First-principles data

Calculations on Si (space group C2/m) with DFT-HSE06 yield a calculated band gap of 0.9 eV. In experiments on Si (phase not stated), the band gap is 1.12 eV (indirect, intrinsic). With DFT-PBEsol, we obtain for GaBO$_2$S (space group Ima2) a calculated band gap of 1.6 eV. With GW (G0W0 from PBEsol), we obtain for Sc$_2$TiSiO$_7$ (space group Cm) a calculated band gap of 6.5 eV. With HSE06@PBE, we obtain for InAlN2 (space group Pmc21) a calculated band gap of 2.5 eV. In experiments on Al0.5In0.5N (alloy, wurtzite, P63mc), the optical gap is 2.56 eV (film, sputtered on sapphire, degenerate n-type 10^20-10^21 cm-3, Burstein-Moss shifted). Calculations on the (10-10) surface of PbS (space group P63mc) (10.7 Å film) with DFT-HSE06 yield a calculated band gap of 1.4 eV. In the lab, bulk PbS (Fm-3m) shows a band gap of 0.41 eV (bulk). Calculations on the (001) face of pyrite-type PdAs$_2$ (d$_{slab}$ = 8.9 Å) with DFT (LDA) yield a calculated band gap of 0.0 eV. Calculations on stishovite (SiO$_2$) (space group P4$_2$/mnm) with DFT-HSE06 yield a calculated band gap of 7.6 eV. In the lab, SiO2 (P42/mnm) shows an optical gap of 8.75 eV (single crystal, 290 K, optical absorption threshold). Calculations on a free-standing 2D crystal of MoSSe (space group P3m1) (number of layers: 2) with DFT-HSE06 yield a calculated band gap of 1.8 eV. Measurements on MoSSe (P3m1) find a band gap of 1.96 eV (film, 1 layer, 13 K, scanning tunnelling spectroscopy).